Calculated properties

Formula; Space group; System; Method; Remark; Result; measured
Ba4Sr8MgIn3; I4mm; -; r²SCAN; -; heat of formation -0.23 eV atom⁻¹; -
BaNi2Ge; R-3m; -; r²SCAN; -; "length of lattice vector a 4.129 Å; unit-cell parameter c 16.63 Å; mass per unit volume 6.643 g/cc; average nearest-neighbor distance ⟨dNN⟩ 2.579 Å; min. internuclear distance 2.406 Å"; -
purple plague (AuAl2); -; lithium dopant on an aluminum site, on 1 of 32 sublattice sites; HISS; doubtful; DOS near EF (about ±0.4 eV) 0.300 states/eV per atom; -
BaPb3O4; Pm; -; rSCAN; doubtful: it includes the strain energy of another functional's geometry; formation energy referenced to the Pbcm phases of PbO and BaO -35.29 meV per atom; -
TaCo2Ni; I-4m2; -; OFR2; doubtful: it includes the strain energy of another functional's geometry; heat of formation -0.23 eV atom⁻¹; -
Cd4AlGa3As4S4; R3m; -; GGA-PBEsol; -; average volume per atom 23.6 A^3/atom; -
Co2AlGe; Fm-3m; Ga substituting for Al, 1 in 8; r²SCAN; -; "length of lattice vector a 5.693 Å; average distance from the dopant site to its 8 nearest neighbors 2.461 Å; relative variation of the volume per atom 0.238 %"; -
W2NiP3(100) surface; C2/m; 12.1 Å thick film; PBEsol+DMFT; -; "largest long-lived d-shell local moment in the paramagnetic state 0.066 μB; maximum equal-time d-shell moment 1.019 μB; quasiparticle mass enhancement 1.053"; -
Ag2Ga2STe3; C2; antimony dopant on a tellurium site (site 1 of 2), on 1 of 12 sublattice sites; LDA; -; "cell spin magnetic moment 0.903 μB; maximum site-projected spin moment 0.442 μB"; -
Hf4Zr2CN5; C2/m; P substituting for N (site 2 of 3), 1 in 15; r²SCAN; doubtful; energy of substitution 3.27 eV; -
CaPdPtGe2; I-4m2; neutral platinum monovacancy, calculated in a cell of 25 atoms; PBEsol+DMFT; -; "largest long-lived d-shell local moment in the paramagnetic state 0.021 μB; maximum equal-time d-shell moment 0.712 μB"; -
RhAuCuZn(110) surface; F-43m; 4.3 Å thick film; r2SCAN+D3(BJ)+SOC; -; specific surface energy 1.86 J m-2; -
W3MoSe7Te; Pm; neutral tellurium-on-selenium antisite (site 4 of 7), calculated in a cell of 24 atoms; r2SCAN+D3(BJ); -; "theoretical largest gap near EF 0.951 eV; theoretical HOMO-LUMO gap 0.951 eV"; -
InGaAl2S6; R3; tin dopant on an aluminum site (site 1 of 2), on 1 of 6 sublattice sites; HSE; -; "theoretical largest gap near EF 1.153 eV; theoretical HOMO-LUMO gap 0.000 eV"; -
selenium dioxide (SeO2); P41212; -; MACE-MPA-0 (machine-learned potential); -; average volume per atom 16.4 A^3/atom; SeO2 (P42/mbc): volume 14.65 Å³/atom (173 K, diffraction)
In2TeSe; P3m1; neutral Se vacancy (site 1 of 2), 32-atom cell; GW (G₀W₀@r2SCAN); -; "theoretical largest gap near EF 0.655 eV; theoretical HOMO-LUMO gap 0.655 eV"; -